rhombohedral WS2 by rev-vdW-DF2 -> average volume per atom 18.0 Å³ per atom; vs observed: volume 17.74 Å³/atom (diffraction)
C49 TiSi2 in Cmcm by SevenNet-0 (machine-learned potential) -> average volume per atom 14.4 Å³ per atom; vs observed: TiSi2 (Fddd): volume 14.14 Å³/atom (diffraction)
rock-salt GeC in Fm-3m by PBE -> average volume per atom 10.5 Å³ per atom
BaSr2O3 in P-3m1 by PBEsol -> average volume per atom 18.2 Å³ per atom
trigonal MnVBi2 in P-3m1, trigonal by PBE -> average volume per atom 23.0 Å³ per atom
Cd4P6ICl in C2 by revPBE -> average volume per atom 24.8 Å³ per atom
TaW in Pm-3m by EAM (force field) -> average volume per atom 16.8 Å³ per atom
trigonal BiTeI in P3m1, trigonal by PET-OMat-S+D3(BJ) (machine-learned potential) -> average volume per atom 37.4 Å³ per atom
monoclinic Al2Ga6PAs7 in Cm, monoclinic by GFN1-xTB (tight binding) -> average volume per atom 23.2 Å³ per atom
trigonal AuPdSn2 in P-3m1, trigonal by PBE -> average volume per atom 22.0 Å³ per atom
monoclinic In4Al2As3N3 in Cm, monoclinic by PBE -> average volume per atom 19.9 Å³ per atom
HfSiO4 in Cmmm by PBE -> average volume per atom 10.4 Å³ per atom; vs observed: HfSiO4 (I41/amd): volume 10.73 Å³/atom (diffraction)
rhombohedral Ga2PSb in R3m, rhombohedral by PET-OMAD-S (machine-learned potential) -> average volume per atom 24.1 Å³ per atom
trigonal ZrFe6Si3Ge3 in P3m1, trigonal by PBEsol (remark: not the ground state) -> average volume per atom 12.6 Å³ per atom
orthorhombic Hf3ZrNbC3N2 in Imm2, orthorhombic by PBEsol -> average volume per atom 11.7 Å³ per atom
tetragonal Au6InSn in P4/mmm, tetragonal by LDA -> average volume per atom 17.9 Å³ per atom
rhombohedral HfZr3Ni7Ge6 in R-3m, rhombohedral by PBE -> average volume per atom 14.7 Å³ per atom
trigonal Ta3NbV2N6 in P3, trigonal by LDA -> average volume per atom 10.4 Å³ per atom
cubic LiMgFe4O8 in F-43m, cubic by PBEsol (remark: not the ground state; doubtful: the run may have ended in a false, metastable or unconverged electronic or spin state) -> average volume per atom 10.1 Å³ per atom
transjordanite (Ni2P) by PW91 -> average volume per atom 11.3 Å³ per atom; vs observed: volume 11.17 Å³/atom (diffraction)
wurtzite SiC by non-SCC DFTB (tight binding) -> average volume per atom 10.6 Å³ per atom; vs observed: volume 10.34 Å³/atom (diffraction)
SrAl2Si2 in P-3m1 by PET-OMAD-S (machine-learned potential) -> average volume per atom 22.1 Å³ per atom
cubic GeNiSi in F-43m, cubic by PET-OMat-S (machine-learned potential) -> average volume per atom 14.5 Å³ per atom
rhombohedral MoSTe in R3m, rhombohedral by PBE+D3(BJ) -> average volume per atom 20.4 Å³ per atom
delafossite PtCoO2 by MACE-MPA-0 (machine-learned potential) -> average volume per atom 10.9 Å³ per atom
SnO2 in P3221 by CHGNet 0.3.0+D3(BJ) (machine-learned potential) -> average volume per atom 13.5 Å³ per atom; vs observed: SnO2 (P42/mnm): volume 11.91 Å³/atom (diffraction)
tetragonal AlGaP2 in P-4m2, tetragonal by PET-MAD-S 1.6 (machine-learned potential) -> average volume per atom 20.4 Å³ per atom
rocksalt YS in Fm-3m, cubic by PBE -> average volume per atom 21.1 Å³ per atom; vs observed: volume 20.65 Å³/atom (diffraction)
orthorhombic TiSnS4 in Imma, orthorhombic by PET-OMAD-S (machine-learned potential) -> average volume per atom 21.1 Å³ per atom
SiGe4C7 in Cm by r2SCAN -> average volume per atom 11.9 Å³ per atom
monoclinic TaNb3N4 in C2, monoclinic by SevenNet-0 (machine-learned potential) -> average volume per atom 11.1 Å³ per atom
cristobalite SiO2 in P4_12_12, tetragonal by LDA -> average volume per atom 13.8 Å³ per atom; vs observed: volume 14.11 Å³/atom (10 K, diffraction)